DFT results

α-Si$_{3}$N$_{4}$ (P31c, trigonal) | vdW-DF-cx | conduction-band effective mass: 0.67 m₀; vs observed: Si3N4 (amorphous): electron mass = 0.5 m_e (film, approximate value)
bcc Nb | DFT-LDA | volume per atom: 17.0 Å3/atom; vs observed: volume = 17.98 Å³/atom (diffraction)
L12 Ni$_{3}$Fe (Pm$\bar{3}$m, cubic), +1.5% [111] uniaxial strain, lateral dimensions fixed | DFT (PBEsol) | net magnetic moment μ: 1.20 Bohr magnetons per atom; vs observed: unstrained Ni3Fe (Cu3Au type, Pm-3m): saturation moment per atom = 1.2 μB (ordered, approximate)
MgPbSSe (P4/mmm, tetragonal) | r2SCAN meta-GGA | calculated density: 5.886 g/cm^3 | mean nearest-neighbour distance: 2.870 Å | a-axis length: 4.059 Å | unit cell dimension c: 5.865 Å | avg. NN distance at the Mg site (6 neighbors): 2.891 Å
TaHf$_{6}$C$_{4}$N$_{3}$ (R3m, rhombohedral) | r2SCAN meta-GGA | DOS near E$_{F}$ (about ±0.4 eV): 0.198 states/eV per atom
ordered InP$_{0.75}$As$_{0.125}$Sb$_{0.125}$ (Cm, monoclinic), under +3.38% shear between [001] and [010] | DFT (PBE) | strain energy E$_{s}$: 3.034 meV per atom | σ$_{shear}$: 1.028 GPa
Ni$_{12}$PtFe$_{2}$Mn (R$\bar{3}$m, rhombohedral) | r2SCAN meta-GGA | volume per atom: 11.2 Å3/atom
Zr$_{5}$SnN$_{8}$ (F$\bar{4}$3m, cubic) | vdW-DF-cx | calculated electronic band gap: 0.84 eV
BiInPBr, 2D sheet | MACE-MPA-0 (machine-learned potential) | lowest optical phonon frequency at Γ (imaginary shown as negative): 47.91 cm⁻¹
NbTaZr2Si4 (Pmmm) | DFT (PBEsol) | calculated density: 7.159 g/cm^3 | mean nearest-neighbour distance: 2.635 Å | a-axis length: 3.714 Å | length of lattice vector b: 4.714 Å | unit cell dimension c: 7.534 Å | avg. NN distance at the Zr site (12 neighbors): 2.888 Å
BiLiS$_{2}$ (P4/mmm, tetragonal), +0.75% (001) biaxial strain | DFT (PBE) | (001) out-of-plane strain: -0.182 %
CdMnO$_{2}$ (P4/mmm, tetragonal), with the lattice vectors of MgCdO$_{2}$ | DFT (PBE) | net magnetic moment μ: 1.24 Bohr magnetons per atom
ordered KTa$_{0.5}$Nb$_{0.5}$O$_{3}$ (R3m, rhombohedral), -1.5% (0001) biaxial strain | DFT-LDA (remark: doubtful) | calculated lowest direct bandgap: 2.072 eV
La$_{3}$Si$_{2}$ (P4/mbm, tetragonal), at p = 3 GPa | DFT-LDA | DOS near E$_{F}$ (about ±0.2 eV): 1.106 states/eV per atom
ordered InSb$_{0.5}$As$_{0.5}$ (P$\bar{4}$m2, tetragonal), under uniaxial strain of -1.5% in the [001] direction | DFT (PBE) (remark: doubtful: the k-mesh, or the interpolation on it, may be too coarse) | lowest optical phonon frequency at Γ (imaginary shown as negative): 34.85 cm⁻¹
Au (Im-3m) | TPSS | volume per atom: 17.5 Å3/atom; vs observed: Au (Fm-3m): volume = 16.96 Å³/atom (diffraction)
ordered W$_{0.5}$Mo$_{0.5}$GeSi (Amm2, orthorhombic), +1% (001) biaxial strain | DFT (PBE) (remark: doubtful) | DOS near E$_{F}$ (about ±0.2 eV): 0.147 states/eV per atom
ordered Ga$_{0.5}$Al$_{0.5}$Bi (P$\bar{4}$m2, tetragonal) | DFT (PBEsol) | calculated density: 6.699 g/cm^3 | mean nearest-neighbour distance: 2.745 Å | a-axis length: 4.504 Å | unit cell dimension c: 6.289 Å | avg. NN distance at the Bi site (4 neighbors): 2.746 Å
AuAgF$_{4}$ (I4/mcm, tetragonal) | DFT (PBEsol) | calculated electronic band gap: 0.99 eV
ZrSeS (P$\bar{3}$m1, trigonal) | DFT-LDA | DOS near E$_{F}$ (about ±0.4 eV): 0.449 states/eV per atom
trigonal Se | PBE+D3(BJ) (remark: doubtful: it relaxed to a cell whose proportions differ from the given one's by over 8%) | lowest optical phonon frequency at Γ (imaginary shown as negative): 125.6 cm⁻¹
Pd$_{8}$PI (P$\bar{4}$, tetragonal), under uniaxial strain of +2% in the [110] direction | PET-MAD-S 1.6 (machine-learned potential) | strain energy E$_{s}$: 2.161 meV per atom | uniaxial stress (tension positive): 2.128 GPa
ordered SrZr$_{0.5}$Ti$_{0.5}$O$_{3}$ (Fm$\bar{3}$m, cubic) | revPBE (remark: doubtful: it includes the strain energy of another functional's geometry) | ΔH$_{f}$: -3.02 eV atom⁻¹
Sc2Ge2Se2S3 (P3m1), -1% biaxial strain in the (0001) plane | rVV10 | calculated lowest direct bandgap: 1.033 eV